Al2InP3 in C2/m, under 1 GPa | DFT-HSE06 | theoretical band gap E_g: 1.18 eV
AgNbO4Zn in I-4, (001) in-plane biaxial strain of +1.5% | SG4 | theoretical band gap E_g: 1.97 eV
C4HfSiV2 in P3m1, under 16 GPa | DFT-HSE06 | theoretical band gap E_g: 0.00 eV
AgAl2Co in Fm-3m, under 2.5 GPa | DFT-r2SCAN | theoretical band gap E_g: 0.00 eV
chalcopyrite CdGeAs2 in I-42d, at 1 GPa | GW (G0W0@HSE06) | theoretical band gap E_g: 0.73 eV; vs expt.: CdGeAs2 (I-42d) at ambient pressure: band gap = 0.56 eV (295 K, infrared transmission)
CsCuF6 in R-3, (10-10) in-plane biaxial strain of +1.5% | DD-RSH-CAM | theoretical band gap E_g: 6.13 eV
B-Gd2O3 | DFT-PBEsol | theoretical band gap E_g: 2.89 eV; vs expt.: optical gap = 5.1 eV (roughly, at an unstated temperature, by electron energy-loss spectroscopy, on a thinned polycrystal)
Hf2MnPt9 in P4/mmm | HISS | theoretical band gap E_g: 0.00 eV
chalcopyrite AgGaS2 in I-42d | SCAN0 | theoretical band gap E_g: 3.15 eV; vs expt.: band gap = 2.6 eV
C24H20ClNO2Se2 in P-1 | mTASK | theoretical band gap E_g: 1.21 eV
Mo5N3W in P3m1 | HSE12s | theoretical band gap E_g: 0.00 eV
Hf2PtNiSi2 in R3m, on the lattice of Ti2PtNiSi2 | DFT (LDA) | theoretical band gap E_g: 0.93 eV
InLaPd2 in R-3m | r²SCAN-L | theoretical band gap E_g: 0.00 eV
PtS6SnTi in P-31c | sX-LDA | theoretical band gap E_g: 1.22 eV
15R-SZn in R3m | vdW-DF3-opt2 | theoretical band gap E_g: 1.90 eV; vs expt.: SZn (sphalerite, F-43m): band gap = 3.6 eV (at Γ)
delafossite CuGaO2 in R-3m, under +3.38% shear between [1-100] and [0001] | B3LYP | theoretical band gap E_g: 2.85 eV; vs expt.: unstrained CuGaO2 (R-3m): band gap = 2.55 eV (powder, optical absorption)